{"formula": "zinc(II) selenide", "xc": "OFR2", "lattice parameter a [angstrom]": 5.630, "measured": "a = 5.668 Å (cubic, 300 K)"}
{"formula": "6H-B phase of Ba3NiSb2O9", "xc": "r2SCAN+D3", "lattice parameter a [angstrom]": 5.777, "length of lattice vector c [angstrom]": 14.297, "measured": "a = 5.837, c = 14.392 Å (diffraction)"}
{"formula": "Th3Si2 (thorium silicide)", "sg": "P4/mbm, no. 127", "xc": "r2SCAN+rVV10", "lattice parameter a [angstrom]": 7.831, "length of lattice vector c [angstrom]": 4.150, "measured": "a = 7.84, c = 4.152 Å (x-ray diffraction)"}
{"formula": "Cs2CO3", "sg": "P21/c", "xc": "r2SCANh", "lattice parameter a [angstrom]": 6.096, "b [angstrom]": 10.086, "length of lattice vector c [angstrom]": 8.300, "angle β between lattice vectors a and c [°]": 97.10}
{"formula": "BaTm2ZnO5 (barium thulium zinc oxide)", "sg": "Pnma, no. 62", "xc": "HSEsol", "lattice parameter a [angstrom]": 12.053, "b [angstrom]": 5.584, "length of lattice vector c [angstrom]": 6.908, "measured": "a = 12.255, b = 5.678, c = 7.019 Å (diffraction, on the paper's own axes)"}
{"formula": "full-Heusler Ru2VGe", "xc": "r2SCAN+D4", "lattice parameter a [angstrom]": 5.970}
{"formula": "copper zinc tin sulfide", "sg": "I-4, no. 82", "xc": "vdW-DF-cx", "lattice parameter a [angstrom]": 5.399, "length of lattice vector c [angstrom]": 10.799, "measured": "a = 5.434, c = 10.868 Å (kesterite, powder, X-ray diffraction)"}
{"formula": "stannite-type copper zinc tin selenide", "xc": "vdW-DF-cx", "lattice parameter a [angstrom]": 5.687, "length of lattice vector c [angstrom]": 11.384, "measured": "a = 5.681, c = 11.34 Å (stannite, 300 K)"}
{"formula": "bixbyite indium sesquioxide", "xc": "SCAN", "lattice parameter a [angstrom]": 10.140, "measured": "a = 10.11 Å (cubic)"}
{"formula": "1:2 ordered perovskite barium magnesium tantalum oxide", "xc": "RPBE", "lattice parameter a [angstrom]": 5.881, "length of lattice vector c [angstrom]": 7.224, "measured": "a = 5.774, c = 7.095 Å (perovskite, ceramic)"}
{"formula": "AlTi4N3 (aluminum titanium nitride)", "sg": "P6_3/mmc, no. 194", "xc": "r2SCAN-L", "lattice parameter a [angstrom]": 2.981, "length of lattice vector c [angstrom]": 23.384, "measured": "a = 2.99, c = 23.38 Å (hexagonal, 298 K)"}
{"formula": "LiTi2O4 spinel", "xc": "PBE+D3", "lattice parameter a [angstrom]": 8.361, "measured": "a = 8.405 Å (spinel, powder X-ray diffraction)"}
{"formula": "Ba6BiB3S12", "sg": "P2_1/c, no. 14", "xc": "BLYP", "remark": "it relaxed far from the starting structure", "lattice parameter a [angstrom]": 13.431, "b [angstrom]": 21.710, "length of lattice vector c [angstrom]": 8.853, "angle β between lattice vectors a and c [°]": 102.70}
{"formula": "γ-cuprous bromide", "sg": "F-43m, no. 216", "xc": "rVV10", "lattice parameter a [angstrom]": 5.740, "measured": "a = 5.68 Å (cubic)"}
{"formula": "BaNd2CuO5", "sg": "P4/mbm", "xc": "HSEsol", "lattice parameter a [angstrom]": 6.645, "length of lattice vector c [angstrom]": 5.764, "measured": "a = 6.695, c = 5.819 Å (diffraction)"}
{"formula": "BaCuTeF", "sg": "P4/nmm, no. 129", "xc": "r2SCAN", "lattice parameter a [angstrom]": 4.422, "length of lattice vector c [angstrom]": 9.415, "measured": "a = 4.43, c = 9.371 Å (cell quoted from ICSD entry 245624)"}
{"formula": "indium(III) fluoride", "sg": "R-3c, no. 167", "xc": "HSE06+D3", "lattice parameter a [angstrom]": 5.316, "length of lattice vector c [angstrom]": 14.546, "measured": "a = 5.419, c = 14.43 Å (VF3 type)"}
{"formula": "lead monoxide", "sg": "P4/nmm, no. 129", "xc": "HSE06+D3", "lattice parameter a [angstrom]": 3.951, "length of lattice vector c [angstrom]": 4.899, "measured": "a = 3.947 Å (litharge (red, α, B10 type))"}
{"formula": "rock-salt rubidium bromide", "sg": "Fm-3m, no. 225", "xc": "vdW-DF-cx", "lattice parameter a [angstrom]": 6.892, "measured": "a = 6.86 Å"}
{"formula": "Au2HfAl", "sg": "Fm-3m", "xc": "MS2", "lattice parameter a [angstrom]": 6.527, "measured": "a = 6.55 Å (Cu2AlMn type, from two-phase alloy of this nominal composition, X-ray powder diffraction)"}
{"formula": "NaSb (sodium antimonide)", "sg": "P2_1/c, no. 14", "xc": "vdW-DF3-opt2", "lattice parameter a [angstrom]": 6.741, "b [angstrom]": 6.323, "length of lattice vector c [angstrom]": 12.384, "angle β between lattice vectors a and c [°]": 117.18, "measured": "a = 6.8, b = 6.34, c = 12.48 Å (experimental cell quoted from Crystal Structures 1, on the paper's own axes)"}
{"formula": "β-dimagnesium silicide", "xc": "PBE+D3", "lattice parameter a [angstrom]": 6.274, "measured": "a = 6.39 Å (fluorite, X-ray powder diffraction)"}
{"formula": "trirutile cobalt(II) tantalate", "xc": "HSE06", "lattice parameter a [angstrom]": 4.748, "length of lattice vector c [angstrom]": 9.144, "measured": "a = 4.74, c = 9.18 Å (tetragonal, FeTa2O6 type)"}
{"formula": "dioptase (CuSiO3·H2O)", "xc": "B3LYP", "lattice parameter a [angstrom]": 14.742, "length of lattice vector c [angstrom]": 7.827, "measured": "a = 14.61, c = 7.8 Å (dioptase (phenacite type))"}